Relaxed structures from a DFT study of Mg on Bi's site in SrBi2Ta2O9 (Cmc21)

They can include metastable forms and reference structures, such as a clean host or a free molecule. Learned potentials proposed many of the starting structures, and made any amorphous part.

A periodic cell (Bi35MgO162Sr18Ta36, charge +3), relaxed in r2SCAN:
252
Lattice="12.5713 8.3291 0 12.5713 -8.3291 0 0 0 -16.6749" pbc="T T T"
Bi 17.6 -1.158 -16.304
Bi 20.147 1.593 -16.271
Bi 17.617 4.364 -16.288
Bi 7.624 4.451 -16.172
Bi 7.556 -1.081 -16.136
Mg 5.182 1.966 -16.017
O 10.482 -2.69 -15.547
O 14.716 -2.719 -15.501
O 2.055 0.051 -15.518
O 23.056 0.102 -15.527
O 14.67 2.844 -15.513
O 10.483 2.893 -15.523
O 10.886 -5.484 -15.404
O 14.21 -5.503 -15.404
O 14.28 0.041 -15.407
O 10.875 0.072 -15.402
O 10.911 5.629 -15.403
O 14.276 5.597 -15.422
O 6.188 0.282 -15.263
O 6.304 -2.612 -15.11
O 18.853 -2.583 -15.064
O 18.856 0.164 -15.116
O 18.88 2.928 -15.108
O 6.406 3.056 -14.929
O 3.966 1.805 -14.32
O 8.61 -1.029 -14.245
O 12.541 -1.63 -14.088
O 16.533 -0.984 -14.071
O 21.203 1.795 -14.125
O 12.575 3.934 -14.073
O 16.532 4.56 -14.11
O 8.671 4.66 -14.116
O 12.566 -7.155 -14.034
Ta 10.492 -6.913 -14.004
Sr 12.583 -4.164 -13.967
Ta 10.51 -1.376 -14.018
Ta 14.701 -1.361 -14.005
Ta 2.168 1.422 -14.048
Sr 12.577 1.41 -13.981
Ta 10.52 4.208 -13.997
Ta 14.684 4.195 -14.012
Sr 12.602 6.988 -13.999
Bi 7.429 1.368 -13.59
Bi 7.553 -4.288 -13.519
Bi 17.637 -4.204 -13.524
Bi 4.981 -1.507 -13.521
Bi 20.148 -1.469 -13.5
Bi 17.587 1.269 -13.528
O 10.407 -2.84 -12.752
O 14.687 -2.829 -12.722
O 2.185 -0.051 -12.75
O 23.006 -0.074 -12.748
O 10.445 2.718 -12.743
O 14.69 2.717 -12.736
O 10.846 -5.586 -12.614
O 14.358 -5.591 -12.631
O 10.821 -0.051 -12.627
O 14.255 -0.046 -12.63
O 10.906 5.521 -12.608
O 14.278 5.523 -12.635
O 6.237 -0.045 -12.387
O 6.277 -2.829 -12.346
O 18.883 -2.816 -12.327
O 18.866 -0.032 -12.33
O 6.248 2.728 -12.291
O 18.837 2.73 -12.338
O 8.608 -4.529 -11.305
O 12.558 -3.916 -11.329
O 3.957 -1.765 -11.343
O 21.199 -1.754 -11.317
O 8.593 1.046 -11.292
O 16.512 1 -11.345
O 12.57 1.632 -11.309
O 12.59 7.223 -11.313
Sr 12.587 -6.915 -11.24
O 16.532 -4.491 -11.204
Ta 10.462 -4.157 -11.231
Ta 14.684 -4.164 -11.228
Ta 2.1 -1.372 -11.241
Sr 12.569 -1.38 -11.197
Ta 23.05 -1.382 -11.236
Ta 10.432 1.392 -11.234
Ta 14.657 1.388 -11.232
Sr 12.587 4.161 -11.207
Bi 17.576 -1.173 -10.766
Bi 7.5 -1.137 -10.782
Bi 20.107 1.577 -10.796
Bi 17.587 4.376 -10.797
Bi 4.98 1.612 -10.736
Bi 7.551 4.359 -10.743
O 10.468 -2.677 -9.957
O 2.127 0.094 -9.954
O 23.026 0.098 -9.965
O 10.449 2.871 -9.963
O 14.65 -2.692 -9.939
O 14.701 2.857 -9.948
O 14.287 5.621 -9.852
O 10.866 -5.477 -9.842
O 14.242 -5.492 -9.847
O 10.859 0.066 -9.841
O 14.273 0.061 -9.842
O 10.88 5.626 -9.843
O 6.283 -2.671 -9.578
O 18.826 -2.677 -9.551
O 6.221 0.107 -9.553
O 18.872 0.105 -9.566
O 18.828 2.872 -9.582
O 6.271 2.91 -9.547
O 16.527 -0.981 -8.578
O 21.184 1.807 -8.567
O 12.574 3.938 -8.55
O 12.55 -7.165 -8.524
Ta 10.47 -6.905 -8.474
Ta 14.651 -6.904 -8.454
O 12.583 -1.607 -8.49
Ta 10.457 -1.352 -8.456
Ta 14.675 -1.364 -8.454
O 8.606 -0.984 -8.502
O 3.93 1.81 -8.53
Ta 10.472 4.197 -8.465
Ta 14.66 4.194 -8.456
O 8.619 4.567 -8.547
O 16.513 4.591 -8.5
Sr 12.559 -4.127 -8.45
Sr 12.569 1.408 -8.439
Sr 12.568 6.967 -8.447
Bi 7.552 -4.371 -8.095
Bi 17.589 -4.28 -8.087
Bi 4.982 -1.555 -8.041
Bi 20.114 -1.5 -8.033
Bi 17.591 1.228 -7.998
Bi 7.514 1.225 -7.933
O 10.463 -2.832 -7.177
O 2.058 -0.057 -7.172
O 23.001 -0.057 -7.188
O 10.511 2.728 -7.172
O 14.652 2.726 -7.154
O 10.858 -5.584 -7.063
O 14.246 -5.577 -7.068
O 14.741 -2.83 -7.148
O 10.886 -0.039 -7.059
O 14.29 -0.03 -7.061
O 10.872 5.514 -7.067
O 14.214 5.519 -7.076
O 6.297 -2.865 -6.847
O 18.817 -2.813 -6.819
O 18.885 -0.053 -6.794
O 18.841 2.733 -6.808
O 6.258 2.769 -6.782
O 6.271 -0.131 -6.724
O 8.615 1.055 -5.881
O 8.592 -4.476 -5.766
O 3.909 -1.802 -5.827
O 21.167 -1.772 -5.845
O 16.537 1.055 -5.782
Sr 12.55 -6.956 -5.669
O 16.493 -4.647 -5.679
Ta 10.438 -4.173 -5.685
Ta 14.605 -4.164 -5.667
O 12.588 -3.887 -5.742
Sr 12.58 -1.366 -5.691
Ta 23.024 -1.372 -5.704
Ta 10.45 1.386 -5.691
Ta 14.681 1.38 -5.671
O 12.571 1.592 -5.677
Sr 12.546 4.144 -5.69
Ta 14.66 6.924 -5.692
O 12.513 7.171 -5.705
Bi 7.558 -1.433 -5.481
Bi 17.602 4.272 -5.354
Bi 7.525 4.447 -5.337
Bi 17.649 -1.177 -5.224
Bi 20.124 1.598 -5.184
Bi 4.931 1.798 -5.211
O 10.441 -2.691 -4.407
O 14.675 -2.708 -4.365
O 2.108 0.068 -4.408
O 22.977 0.085 -4.41
O 10.443 2.841 -4.395
O 14.701 2.856 -4.381
O 10.865 -5.489 -4.296
O 14.214 -5.512 -4.298
O 10.746 0.044 -4.253
O 14.313 0.029 -4.271
O 10.736 5.595 -4.266
O 14.234 5.6 -4.298
O 6.207 -2.636 -4.18
O 18.887 -2.639 -4.053
O 18.911 0.112 -3.984
O 6.336 2.894 -3.985
O 18.817 2.897 -4.027
O 6.913 0.068 -3.727
O 3.91 1.831 -3.059
O 12.546 -7.187 -2.986
O 12.535 -1.619 -2.952
O 8.478 -1.518 -3.017
O 16.596 -1.027 -2.957
O 21.183 1.81 -3.015
O 12.553 3.923 -2.984
O 16.494 4.642 -2.971
Ta 10.458 -6.926 -2.898
Ta 14.639 -6.934 -2.911
Sr 12.579 -4.185 -2.871
Ta 10.624 -1.41 -2.891
Ta 14.784 -1.366 -2.887
Sr 12.568 1.39 -2.883
Ta 10.492 4.187 -2.898
Ta 14.611 4.186 -2.906
Sr 12.535 6.964 -2.895
O 8.551 4.218 -2.825
O 7.44 -0.655 -2.553
Bi 4.902 -1.814 -2.505
Bi 7.82 2.028 -2.503
Bi 7.58 -4.339 -2.405
Bi 20.04 -1.577 -2.385
Bi 17.63 1.267 -2.415
Bi 17.474 -4.408 -2.212
O 10.509 -2.893 -1.647
O 14.763 -2.862 -1.61
O 2.096 -0.075 -1.643
O 22.995 -0.084 -1.637
O 10.506 2.664 -1.646
O 14.674 2.716 -1.632
O 10.88 -5.62 -1.501
O 14.253 -5.603 -1.523
O 10.746 -0.087 -1.497
O 14.273 -0.072 -1.518
O 10.821 5.491 -1.505
O 14.215 5.501 -1.526
O 6.249 -2.898 -1.282
O 18.794 -2.88 -1.162
O 18.871 -0.098 -1.232
O 6.207 2.521 -1.187
O 18.868 2.678 -1.22
O 8.627 -4.515 -0.256
O 3.92 -1.802 -0.333
O 16.508 -4.753 -0.171
O 12.609 -3.91 -0.206
O 16.516 1.022 -0.242
O 8.598 1.142 -0.183
O 12.576 1.6 -0.218
O 12.559 7.18 -0.228
Sr 12.567 -6.959 -0.088
Ta 10.479 -4.178 -0.118
Ta 14.647 -4.195 -0.102
O 21.183 -1.746 -0.122
Sr 12.585 -1.381 -0.07
Ta 23.038 -1.379 -0.104
Ta 10.45 1.399 -0.091
Ta 14.664 1.383 -0.12
Sr 12.567 4.153 -0.08
Ta 14.647 6.935 -0.135

A periodic cell (Bi35MgO162Sr18Ta36, atomic moments summing to 0.9 μB), relaxed in r2SCAN:
252
Lattice="12.5713 8.3291 0 12.5713 -8.3291 0 0 0 -16.6749" pbc="T T T"
Bi 17.616 -1.174 -16.308
Bi 20.127 1.608 -16.285
Bi 17.602 4.367 -16.326
Bi 7.397 -1 -16.223
Bi 7.584 4.392 -16.232
Mg 5.171 1.947 -16.032
O 10.501 -2.713 -15.525
O 14.684 -2.721 -15.501
O 2.044 0.057 -15.512
O 23.035 0.082 -15.516
O 14.664 2.845 -15.511
O 10.412 2.852 -15.512
O 10.885 -5.501 -15.408
O 14.177 -5.505 -15.398
O 14.246 0.044 -15.403
O 10.906 0.052 -15.398
O 10.895 5.609 -15.403
O 14.248 5.596 -15.409
O 6.263 -2.584 -15.138
O 18.853 -2.611 -15.084
O 18.858 0.147 -15.103
O 6.158 0.298 -15.125
O 18.861 2.935 -15.11
O 6.408 3.03 -14.924
O 8.605 -1.023 -14.28
O 3.943 1.82 -14.309
O 12.54 -1.63 -14.055
O 16.513 -0.99 -14.087
O 21.197 1.807 -14.12
O 12.556 3.91 -14.081
O 8.659 4.649 -14.108
O 16.514 4.562 -14.12
O 12.549 -7.174 -14.03
Ta 10.483 -6.921 -14.007
Sr 12.564 -4.158 -13.976
Ta 10.484 -1.382 -14.033
Ta 14.681 -1.372 -14.01
Ta 2.146 1.423 -14.046
Sr 12.566 1.4 -13.97
Ta 10.494 4.192 -14.001
Ta 14.676 4.189 -14.014
Sr 12.583 6.977 -13.999
Bi 7.43 1.357 -13.561
Bi 7.56 -4.315 -13.501
Bi 17.632 -4.229 -13.523
Bi 4.984 -1.498 -13.477
Bi 20.136 -1.505 -13.504
Bi 17.597 1.245 -13.511
O 10.398 -2.841 -12.746
O 14.684 -2.84 -12.727
O 2.178 -0.057 -12.748
O 22.993 -0.078 -12.74
O 10.425 2.711 -12.729
O 14.682 2.711 -12.736
O 10.849 -5.592 -12.616
O 14.33 -5.596 -12.624
O 10.779 -0.053 -12.625
O 14.258 -0.052 -12.625
O 10.902 5.509 -12.609
O 14.259 5.511 -12.629
O 6.285 -2.838 -12.35
O 18.869 -2.833 -12.325
O 18.866 -0.059 -12.316
O 6.241 -0.049 -12.333
O 6.238 2.716 -12.28
O 18.847 2.707 -12.327
O 8.608 -4.537 -11.329
O 12.549 -3.919 -11.329
O 3.945 -1.766 -11.346
O 21.2 -1.771 -11.319
O 16.507 1.008 -11.334
O 12.561 1.62 -11.326
O 12.586 7.221 -11.322
Sr 12.577 -6.921 -11.229
O 16.526 -4.497 -11.229
Ta 10.463 -4.166 -11.227
Ta 14.681 -4.169 -11.226
Ta 2.086 -1.379 -11.239
Sr 12.556 -1.386 -11.208
O 8.588 1.047 -11.218
Ta 10.428 1.384 -11.224
Ta 14.655 1.38 -11.233
Sr 12.577 4.148 -11.204
Ta 10.474 6.936 -11.231
Bi 17.605 4.365 -10.751
Bi 7.526 -1.151 -10.746
Bi 17.593 -1.191 -10.732
Bi 4.996 1.607 -10.702
Bi 20.106 1.579 -10.734
Bi 7.541 4.356 -10.708
O 10.457 -2.683 -9.963
O 14.641 -2.687 -9.953
O 2.122 0.09 -9.959
O 23.034 0.086 -9.961
O 10.473 2.869 -9.957
O 14.665 2.859 -9.96
O 10.862 -5.488 -9.839
O 14.247 -5.493 -9.841
O 10.876 0.061 -9.84
O 14.258 0.062 -9.839
O 10.89 5.62 -9.839
O 14.268 5.619 -9.846
O 6.298 -2.658 -9.557
O 18.836 -2.666 -9.538
O 6.244 0.112 -9.532
O 18.864 0.109 -9.541
O 6.296 2.881 -9.506
O 18.837 2.887 -9.548
O 8.614 -0.985 -8.557
O 16.509 -0.997 -8.562
O 21.189 1.778 -8.552
O 8.627 4.562 -8.567
O 16.515 4.554 -8.559
O 12.564 -7.18 -8.524
Ta 10.466 -6.924 -8.453
O 12.562 -1.618 -8.51
Ta 10.46 -1.363 -8.452
Ta 14.659 -1.37 -8.451
O 3.932 1.794 -8.527
O 12.568 3.93 -8.519
Ta 10.477 4.183 -8.451
Ta 14.67 4.183 -8.454
Ta 14.653 -6.919 -8.447
Sr 12.563 -4.14 -8.43
Sr 12.564 1.404 -8.43
Sr 12.569 6.958 -8.425
Bi 7.536 -4.324 -7.969
Bi 5.029 -1.549 -7.967
Bi 7.523 1.232 -7.953
Bi 17.593 1.225 -7.954
Bi 17.585 -4.321 -7.943
Bi 20.103 -1.548 -7.947
O 10.442 -2.85 -7.187
O 14.687 -2.843 -7.171
O 2.097 -0.073 -7.178
O 23.018 -0.073 -7.178
O 10.449 2.707 -7.176
O 14.682 2.708 -7.178
O 10.873 -5.601 -7.064
O 14.252 -5.596 -7.061
O 10.865 -0.047 -7.058
O 14.264 -0.044 -7.059
O 10.871 5.505 -7.061
O 14.26 5.504 -7.064
O 6.289 -2.869 -6.78
O 18.83 -2.854 -6.759
O 6.257 -0.082 -6.765
O 18.863 -0.08 -6.762
O 18.839 2.696 -6.771
O 6.291 2.704 -6.738
O 8.618 -4.54 -5.774
O 16.508 -4.55 -5.767
O 12.567 -3.911 -5.751
O 3.938 -1.771 -5.769
O 21.184 -1.777 -5.776
O 8.619 1.002 -5.757
O 16.516 1.028 -5.771
Sr 12.56 -6.954 -5.654
Ta 10.467 -4.172 -5.676
Ta 14.66 -4.175 -5.668
Ta 10.467 1.377 -5.669
Ta 14.665 1.376 -5.67
O 12.564 1.637 -5.745
Ta 10.46 6.926 -5.672
Ta 14.663 6.925 -5.674
O 12.558 7.181 -5.738
Sr 12.571 -1.394 -5.646
Sr 12.561 4.155 -5.649
Bi 7.543 -1.186 -5.169
Bi 17.592 -1.213 -5.169
Bi 5.009 1.574 -5.17
Bi 20.111 1.571 -5.188
Bi 7.51 4.341 -5.155
Bi 17.604 4.34 -5.204
O 10.474 -2.694 -4.406
O 14.684 -2.702 -4.387
O 2.104 0.074 -4.405
O 23.014 0.078 -4.404
O 10.445 2.852 -4.396
O 14.663 2.854 -4.395
O 10.868 -5.499 -4.287
O 14.251 -5.502 -4.288
O 10.889 0.052 -4.282
O 14.27 0.052 -4.28
O 10.851 5.6 -4.279
O 14.253 5.599 -4.282
O 6.287 -2.678 -3.999
O 18.821 -2.668 -3.985
O 6.261 0.111 -3.98
O 18.872 0.105 -3.988
O 18.839 2.876 -3.996
O 6.286 2.855 -3.933
O 12.561 -7.194 -2.975
O 8.627 -1.015 -3.03
O 16.515 -0.972 -3.001
O 3.928 1.762 -3.014
O 21.187 1.782 -3.001
O 8.598 4.537 -2.987
O 16.505 4.54 -2.987
Ta 10.459 -6.93 -2.898
Ta 14.65 -6.936 -2.897
Sr 12.566 -4.156 -2.879
O 12.592 -1.641 -2.939
Ta 10.46 -1.371 -2.894
Ta 14.676 -1.383 -2.881
Sr 12.573 1.392 -2.878
O 12.543 3.911 -2.947
Ta 10.449 4.171 -2.889
Ta 14.658 4.176 -2.893
Sr 12.551 6.943 -2.876
Bi 7.547 -4.331 -2.405
Bi 5.01 -1.591 -2.422
Bi 20.077 -1.594 -2.39
Bi 17.614 1.228 -2.427
Bi 7.467 1.266 -2.38
Bi 17.559 -4.447 -2.264
O 10.451 -2.856 -1.63
O 14.769 -2.863 -1.597
O 2.097 -0.081 -1.626
O 23.009 -0.078 -1.624
O 10.387 2.683 -1.613
O 14.664 2.695 -1.616
O 10.879 -5.611 -1.512
O 14.258 -5.603 -1.516
O 10.87 -0.054 -1.504
O 14.264 -0.053 -1.492
O 10.84 5.491 -1.5
O 14.246 5.497 -1.51
O 6.271 -0.162 -1.253
O 6.292 -2.887 -1.226
O 18.82 -2.887 -1.165
O 18.854 -0.096 -1.218
O 18.849 2.684 -1.219
O 6.223 2.582 -1.094
O 8.633 -4.557 -0.226
O 12.584 -3.918 -0.223
O 3.923 -1.802 -0.237
O 21.183 -1.765 -0.172
O 16.516 1.024 -0.198
O 12.534 1.643 -0.188
O 12.551 7.175 -0.215
Sr 12.559 -6.962 -0.096
O 16.494 -4.748 -0.104
Ta 10.482 -4.181 -0.124
Ta 14.671 -4.206 -0.104
Sr 12.573 -1.411 -0.104
O 8.622 0.894 -0.138
Ta 10.498 1.375 -0.107
Ta 14.679 1.375 -0.112
Sr 12.565 4.166 -0.097
Ta 10.466 6.933 -0.112
Ta 14.659 6.93 -0.122

A periodic cell (Bi35MgO162Sr18Ta36, charge +2, atomic moments summing to 0.9 μB), relaxed in r2SCAN with forces of up to 0.10 eV/Å left:
252
Lattice="12.5713 8.3291 0 12.5713 -8.3291 0 0 0 -16.6749" pbc="T T T"
Bi 7.599 -1.449 -16.626
Mg 5.261 1.999 -16.554
Bi 20.036 1.63 -16.356
Bi 17.57 -1.145 -16.301
Bi 7.555 4.373 -16.316
Bi 17.553 4.421 -16.258
O 10.493 -2.704 -15.503
O 14.782 -2.731 -15.508
O 2.135 0.085 -15.523
O 23.027 0.084 -15.484
O 10.456 2.856 -15.511
O 14.72 2.86 -15.515
O 10.842 -5.531 -15.382
O 14.308 -5.526 -15.358
O 14.293 0.049 -15.402
O 10.893 0.051 -15.397
O 10.863 5.605 -15.402
O 14.262 5.614 -15.397
O 6.242 -2.428 -15.222
O 18.825 -2.674 -15.072
O 18.862 0.147 -15.123
O 6.353 2.933 -15.137
O 18.831 2.953 -15.105
O 4.873 0.9 -14.824
O 8.595 -0.986 -14.17
O 12.595 -7.215 -14.055
O 12.618 -1.63 -14.082
O 16.53 -0.961 -14.1
O 12.592 3.927 -14.084
O 8.622 4.579 -14.089
O 16.523 4.604 -14.137
Ta 14.473 -6.979 -14.023
Sr 12.563 -4.121 -13.998
Ta 10.413 -1.355 -14.027
Ta 14.675 -1.389 -14.01
Sr 12.581 1.382 -13.997
Ta 22.934 1.412 -13.997
O 21.122 1.765 -13.995
Ta 10.451 4.18 -14.01
Ta 14.646 4.175 -14.007
Sr 12.536 6.897 -13.982
O 4.074 1.534 -13.924
Bi 17.764 -4.249 -13.627
Bi 20.142 -1.514 -13.505
Bi 17.593 1.211 -13.515
Bi 7.557 -4.342 -13.443
Bi 4.929 -1.596 -13.407
Bi 7.613 1.256 -13.352
O 2.122 -0.123 -12.766
O 10.449 2.702 -12.751
O 14.718 -2.863 -12.725
O 10.448 -2.841 -12.744
O 23.04 -0.072 -12.736
O 14.702 2.693 -12.739
O 10.892 -5.619 -12.638
O 14.389 -5.641 -12.617
O 10.861 -0.057 -12.628
O 14.288 -0.052 -12.606
O 10.88 5.499 -12.613
O 14.273 5.484 -12.606
O 6.27 -0.1 -12.369
O 6.257 -2.893 -12.316
O 18.873 -2.854 -12.35
O 18.873 -0.084 -12.32
O 6.355 2.732 -12.303
O 18.838 2.683 -12.293
O 8.634 -4.55 -11.377
O 21.187 -1.737 -11.354
O 8.617 1.066 -11.415
O 12.566 -3.957 -11.342
O 3.937 -1.778 -11.339
O 16.534 1.02 -11.293
O 12.542 1.638 -11.323
O 12.58 7.193 -11.31
Sr 12.549 -6.929 -11.166
O 16.552 -4.532 -11.176
Ta 10.499 -4.166 -11.242
Ta 14.724 -4.177 -11.218
Sr 12.571 -1.414 -11.227
Ta 10.528 1.385 -11.228
Ta 14.694 1.367 -11.228
Sr 12.57 4.158 -11.196
Ta 10.465 6.932 -11.224
Ta 14.638 6.932 -11.21
Bi 7.509 -1.244 -10.692
Bi 17.591 -1.221 -10.724
Bi 20.105 1.546 -10.732
Bi 5 1.622 -10.712
Bi 7.555 4.335 -10.712
Bi 17.581 4.287 -10.699
O 10.476 -2.707 -9.959
O 14.643 -2.694 -9.955
O 2.112 0.093 -9.973
O 23.032 0.079 -9.952
O 10.442 2.857 -9.961
O 14.663 2.858 -9.962
O 10.851 -5.498 -9.839
O 14.242 -5.496 -9.838
O 10.838 0.06 -9.843
O 14.245 0.065 -9.839
O 10.864 5.611 -9.84
O 14.264 5.611 -9.826
O 6.282 -2.698 -9.539
O 18.841 -2.68 -9.549
O 6.253 0.093 -9.536
O 18.863 0.089 -9.54
O 6.322 2.873 -9.525
O 18.843 2.859 -9.529
O 8.608 -1.039 -8.574
O 16.506 -1.003 -8.574
O 3.942 1.783 -8.577
O 12.569 -7.18 -8.518
O 12.554 -1.612 -8.516
O 21.18 1.768 -8.521
O 12.557 3.92 -8.526
O 8.619 4.548 -8.542
O 16.511 4.532 -8.533
Ta 10.458 -6.918 -8.44
Ta 14.657 -6.915 -8.447
Sr 12.566 -4.145 -8.428
Ta 10.465 -1.38 -8.441
Ta 14.655 -1.37 -8.447
Sr 12.566 1.391 -8.401
Ta 10.47 4.176 -8.439
Ta 14.657 4.17 -8.438
Sr 12.556 6.957 -8.412
Bi 17.597 -4.329 -7.957
Bi 20.109 -1.556 -7.951
Bi 17.59 1.214 -7.963
Bi 7.548 -4.342 -7.936
Bi 5.015 -1.558 -7.942
Bi 7.528 1.218 -7.943
O 10.445 -2.852 -7.172
O 14.68 -2.847 -7.175
O 2.114 -0.08 -7.192
O 23.024 -0.074 -7.173
O 10.457 2.696 -7.172
O 14.66 2.693 -7.172
O 10.869 -5.598 -7.056
O 14.267 -5.601 -7.058
O 10.846 -0.053 -7.053
O 14.268 -0.051 -7.053
O 10.864 5.501 -7.054
O 14.252 5.497 -7.058
O 6.293 -2.867 -6.751
O 18.839 -2.866 -6.761
O 18.865 -0.084 -6.761
O 6.29 2.676 -6.775
O 18.828 2.686 -6.763
O 6.27 -0.108 -6.738
O 16.515 -4.56 -5.761
O 8.618 -4.547 -5.764
O 3.936 -1.778 -5.774
O 21.182 -1.762 -5.77
O 8.602 1.02 -5.761
O 16.519 0.999 -5.766
Ta 10.469 -4.169 -5.66
Ta 14.668 -4.17 -5.666
O 12.565 -3.91 -5.736
Ta 10.449 1.379 -5.657
Ta 14.672 1.375 -5.653
O 12.562 1.612 -5.707
Ta 10.46 6.931 -5.668
Ta 14.653 6.933 -5.673
O 12.562 7.196 -5.742
Sr 12.564 -6.941 -5.647
Sr 12.568 -1.385 -5.631
Sr 12.563 4.147 -5.639
Bi 17.582 -1.206 -5.174
Bi 20.092 1.546 -5.217
Bi 5.019 1.573 -5.163
Bi 7.55 4.344 -5.19
Bi 17.568 4.358 -5.202
Bi 7.502 -1.201 -5.145
O 10.442 -2.697 -4.377
O 14.703 -2.7 -4.389
O 2.106 0.085 -4.407
O 23.002 0.08 -4.389
O 10.44 2.861 -4.394
O 14.711 2.869 -4.396
O 10.869 -5.493 -4.276
O 14.258 -5.498 -4.282
O 10.823 0.045 -4.258
O 14.286 0.054 -4.267
O 10.869 5.61 -4.28
O 14.255 5.613 -4.284
O 6.256 -2.684 -3.99
O 18.839 -2.687 -3.974
O 18.864 0.094 -3.987
O 6.289 2.897 -4.02
O 18.822 2.865 -4.011
O 6.256 0.09 -3.916
O 12.548 -7.176 -2.959
O 12.598 -1.634 -2.961
O 16.529 -0.995 -2.986
O 3.947 1.78 -2.999
O 21.182 1.809 -2.984
O 12.569 3.919 -2.969
O 8.618 4.564 -2.988
Ta 10.464 -6.923 -2.9
Ta 14.676 -6.919 -2.897
Sr 12.575 -4.154 -2.861
Ta 10.468 -1.374 -2.869
Ta 14.675 -1.382 -2.875
Sr 12.574 1.396 -2.868
Ta 10.461 4.185 -2.887
Ta 14.654 4.193 -2.884
O 16.5 4.652 -2.947
Sr 12.557 6.961 -2.878
O 8.606 -1.079 -2.813
Bi 7.547 -4.373 -2.503
Bi 17.64 -4.282 -2.478
Bi 4.966 -1.544 -2.405
Bi 20.103 -1.532 -2.392
Bi 17.576 1.229 -2.429
Bi 7.536 1.229 -2.306
O 14.741 -2.872 -1.595
O 10.548 -2.846 -1.586
O 2.099 -0.08 -1.635
O 23.019 -0.053 -1.602
O 10.465 2.708 -1.612
O 14.703 2.704 -1.625
O 10.855 -5.591 -1.496
O 14.242 -5.61 -1.508
O 14.276 -0.058 -1.492
O 10.909 -0.047 -1.492
O 10.86 5.519 -1.497
O 14.209 5.503 -1.502
O 6.346 -2.798 -1.253
O 18.828 2.728 -1.251
O 6.37 2.79 -1.288
O 18.818 -2.813 -1.192
O 18.879 -0.026 -1.203
O 6.221 0.001 -0.97
O 3.902 -1.823 -0.288
O 16.517 -4.798 -0.207
O 8.616 -4.435 -0.223
O 21.178 -1.725 -0.197
O 8.641 0.998 -0.23
O 16.529 1 -0.222
O 12.591 1.646 -0.17
O 12.562 7.209 -0.166
Sr 12.538 -6.937 -0.143
Ta 10.478 -4.18 -0.106
Ta 14.724 -4.215 -0.114
O 12.615 -3.971 -0.118
Sr 12.587 -1.423 -0.079
Ta 23.029 -1.387 -0.109
Ta 10.481 1.373 -0.11
Ta 14.671 1.38 -0.113
Sr 12.554 4.157 -0.094
Ta 14.641 6.934 -0.122

A periodic cell (Bi15MgO72Sr8Ta16, charge -1), relaxed in r2SCAN with forces of up to 0.17 eV/Å left:
112
Lattice="0 0 -11.1166 0 11.1055 -5.5583 12.5713 -2.7764 0" pbc="T T T"
O 10.425 8.432 -15.52
O 1.668 8.379 -15.384
O 6.285 8.387 -15.1
O 12.532 3.923 -14.081
O 8.606 4.567 -14.081
O 3.924 7.305 -14.099
Ta 10.454 4.188 -13.986
Ta 2.079 6.96 -13.996
Sr -0.001 9.753 -13.964
Bi 5.036 9.58 -13.558
Bi 7.524 6.75 -13.512
Bi 5.014 3.96 -13.442
O 10.425 2.687 -12.727
O 2.013 5.505 -12.7
O 10.468 8.226 -12.739
O 1.705 2.744 -12.59
O 10.861 5.487 -12.582
O 1.672 8.288 -12.605
O 6.357 2.691 -12.372
O 6.255 5.479 -12.305
O 6.272 8.245 -12.332
O 3.952 3.938 -11.371
O 8.615 6.593 -11.303
O 12.548 7.183 -11.271
O 3.923 9.359 -11.315
Sr 12.557 -1.348 -11.169
O 8.52 1.112 -11.179
Ta 10.39 1.395 -11.191
O 12.527 1.598 -11.242
Sr 12.564 4.133 -11.182
Ta 2.119 4.166 -11.203
Ta 10.472 6.933 -11.204
Ta 2.082 9.71 -11.211
Mg 6.039 1.449 -10.863
Bi 7.553 -1.288 -10.696
Bi 7.571 4.369 -10.715
Bi 5.022 7.127 -10.75
O 10.468 8.427 -9.952
O 2.116 0.06 -9.891
O 10.431 2.894 -9.947
O 2.08 5.632 -9.913
O 10.801 0.073 -9.803
O 1.763 2.827 -9.806
O 10.871 5.619 -9.809
O 1.67 8.373 -9.824
O 6.262 5.659 -9.554
O 6.292 0.027 -9.529
O 6.427 2.855 -9.515
O 6.267 8.432 -9.534
O 12.538 -1.602 -8.525
O 8.603 -1.069 -8.499
O 12.542 3.915 -8.485
O 8.63 4.617 -8.517
O 3.927 7.351 -8.507
Ta 10.474 -1.376 -8.419
Ta 2.156 1.419 -8.418
Sr 12.559 1.389 -8.422
Ta 10.473 4.19 -8.417
Ta 2.09 6.971 -8.416
Sr 12.565 6.976 -8.403
O 3.961 1.762 -8.271
Bi 5.066 3.867 -8.08
Bi 7.554 1.176 -7.966
Bi 7.525 6.752 -7.95
Bi 5.028 9.569 -7.908
O 10.404 2.686 -7.173
O 10.423 8.232 -7.188
O 2.043 -0.059 -7.132
O 2.091 5.493 -7.139
O 10.846 -0.06 -7.023
O 1.634 2.743 -7.039
O 10.883 5.498 -7.02
O 1.659 8.296 -7.04
O 6.25 -0.094 -6.758
O 6.325 2.675 -6.757
O 6.25 5.446 -6.774
O 6.289 8.246 -6.732
O 8.611 6.571 -5.758
O 3.923 9.306 -5.759
O 8.608 0.979 -5.716
O 12.532 1.649 -5.714
O 3.922 3.753 -5.74
Ta 2.092 4.145 -5.657
Ta 10.461 6.943 -5.651
O 12.556 7.224 -5.713
Sr 12.563 -1.395 -5.628
Ta 10.456 1.384 -5.641
Sr 12.565 4.158 -5.618
Ta 2.092 9.73 -5.642
Bi 7.521 -1.24 -5.186
Bi 5.006 1.58 -5.231
Bi 7.514 4.336 -5.204
Bi 5.015 7.069 -5.191
O 10.405 2.872 -4.387
O 2.092 5.617 -4.366
O 2.061 0.064 -4.347
O 1.658 2.824 -4.26
O 10.854 5.627 -4.252
O 10.865 0.067 -4.241
O 6.248 0.087 -3.994
O 6.32 2.823 -4.008
O 6.263 5.638 -3.993
O 8.595 -1.034 -3.022
O 3.931 1.77 -3.004
O 12.542 -1.599 -2.89
Ta 10.444 -1.37 -2.871
Ta 2.095 1.417 -2.866
Sr 12.55 1.401 -2.819
Bi 7.511 1.24 -2.54
O 2.107 -0.061 -1.583
O 10.758 -0.053 -1.449
O 6.31 -0.051 -1.189
